{"compound": "Ba2 Bi2 O2 Se3", "space_group": "C2/m, monoclinic", "system": "uniaxially strained by -1.5% along [010]", "method": "DFT (PBE)", "calculated direct band gap [eV]": 1.426}
{"compound": "Mo1 S1 Se1", "system": "2D form", "method": "hybrid DFT (HSE06)", "calculated direct band gap [eV]": 1.982}
{"compound": "c-sodium thioantimonate", "system": "at p = 1 GPa", "method": "DFT (PBE)", "calculated direct band gap [eV]": 1.985}
{"compound": "FeSi-type ruthenium monosilicide", "system": "+1.5% isotropic strain within the (001) plane", "method": "DFT (r2SCAN)", "calculated direct band gap [eV]": 0.385, "expt.": "unstrained RuSi (P213): band gap = 0.26 eV (electrical transport)"}
{"compound": "SiBr₃ (hexabromodisilane)", "space_group": "C2/m, monoclinic", "system": "+2.25% [100]/[010] shear strain", "method": "hybrid DFT (HSE06)", "calculated direct band gap [eV]": 5.129}
{"compound": "Cd1 S2 Sn1", "space_group": "P-6m2, hexagonal", "system": "lattice fixed to that of SnHgS₂", "method": "PBE0@PBE", "calculated direct band gap [eV]": 1.703}
{"compound": "Al1 N2 Y1", "space_group": "P3m1, trigonal", "method": "DFT (PBE)", "calculated direct band gap [eV]": 2.448}
{"compound": "tetragonal barium peroxide", "method": "DFT (PBEsol)", "calculated direct band gap [eV]": 2.096}
{"compound": "K₂SeBr₆ (potassium hexabromoselenate)", "space_group": "Fm-3m, cubic", "system": "-1% isotropic strain within the (001) plane", "method": "PBE0@PBE", "calculated direct band gap [eV]": 3.622}
{"compound": "HfSiN2O", "space_group": "Cm", "method": "DFT (PBE)", "calculated direct band gap [eV]": 3.190}
{"compound": "InGa3P2As2", "space_group": "Pmm2", "method": "PBE0@PBE", "calculated direct band gap [eV]": 2.106}
{"compound": "Janus SnSSe", "system": "-1.6% isotropic strain within the (0001) plane", "method": "GW (G₀W₀@PBE)", "calculated direct band gap [eV]": 1.994}
{"compound": "Mg2 S1 Se1", "space_group": "P3m1, trigonal", "method": "LDA+U", "calculated direct band gap [eV]": 2.764}
{"compound": "Ga1 O4 Tl1 Zn1", "space_group": "R3m, rhombohedral", "method": "WC", "calculated direct band gap [eV]": 0.432}
{"compound": "MoTe₂ (molybdenum ditelluride)", "system": "2D form, in-plane εxx = εyy = +1.2%", "method": "HSE06@PBE", "calculated direct band gap [eV]": 1.626}
{"compound": "Pb3 S2 Se1", "space_group": "P-3m1, trigonal", "method": "B3LYP", "calculated direct band gap [eV]": 1.535}
{"compound": "tetragonal BaTiO3", "space_group": "P4mm", "method": "HSE03", "calculated direct band gap [eV]": 3.416, "expt.": "smallest direct gap = 3.05 eV (298 K, optical absorption)"}
{"compound": "Al4PSb3", "space_group": "P-4m2", "system": "+4.5% shear strain between [001] and [110]", "method": "DFT (PBEsol)", "calculated direct band gap [eV]": 0.597}
{"compound": "BeCdSeTe", "space_group": "P3m1", "method": "GLLB-SC", "calculated direct band gap [eV]": 2.246}
{"compound": "Ga4 S1 Se3", "space_group": "P3m1, trigonal", "method": "GW (G₀W₀@PBE)", "calculated direct band gap [eV]": 1.787}
{"compound": "GeSi2O6", "space_group": "C2", "system": "+4.5% shear strain between [100] and [010]", "method": "HSE06@PBE", "calculated direct band gap [eV]": 6.603}
{"compound": "S5 Se1 W3", "space_group": "Cm, monoclinic", "system": "+3% (001) biaxial strain, out-of-plane dimension fixed", "method": "PBE+D3(BJ)", "calculated direct band gap [eV]": 0.657}
{"compound": "B-niobium pentoxide", "space_group": "C2/c, monoclinic", "system": "uniaxially strained by -0.8% along [010]", "method": "HSE06+D3(BJ)", "calculated direct band gap [eV]": 4.197, "expt.": "unstrained Nb2O5 (orthorhombic, Pbam): band gap = 3.5 eV"}
{"compound": "Bi1 In2 Sb1 Te6", "system": "2D form, uniaxial strain of +2% parallel to the shortest primitive vector, no Poisson relaxation", "method": "HSEsol", "remark": "doubtful: the step to a band edge, which was taken from another method's bands, may not hold here", "calculated direct band gap [eV]": 0.374}
{"compound": "AlGaHfMoO8", "space_group": "Cm", "system": "-1.2% biaxial strain in the (010) plane", "method": "HSE06@PBE", "calculated direct band gap [eV]": 3.816}
{"compound": "BiOI", "system": "sheet, +3% uniaxial strain along a shortest lattice vector", "method": "PBE0@PBE", "calculated direct band gap [eV]": 3.359}
{"compound": "Bi₂Se₃ (bismuth selenide)", "system": "2D form", "method": "DFT (PBEsol)", "calculated direct band gap [eV]": 1.308}
{"compound": "2H-silicon carbide", "method": "revTPSS", "calculated direct band gap [eV]": 3.902, "expt.": "SiC (cubic, F-43m): smallest direct gap = 6.0 eV (300 K)"}
{"compound": "Hf1 O6 Sn1 Sr2", "space_group": "C2/m, monoclinic", "system": "+1% isotropic strain within the (001) plane", "method": "TPSS", "calculated direct band gap [eV]": 3.958}
{"compound": "Al1 As2 Ga2 P1", "space_group": "I-4m2, tetragonal", "system": "-3.6% isotropic strain within the (100) plane", "method": "HSE06@PBE", "calculated direct band gap [eV]": 1.599}
{"compound": "O5 W1 Zr1", "space_group": "Pm, monoclinic", "system": "+2% isotropic strain within the (001) plane", "method": "GW (G₀W₀@PBE)", "calculated direct band gap [eV]": 2.311}
{"compound": "In1 O6 Rb1 Zr2", "space_group": "I-42m, tetragonal", "system": "at p = 2 GPa", "method": "HSE06@PBE", "calculated direct band gap [eV]": 3.198}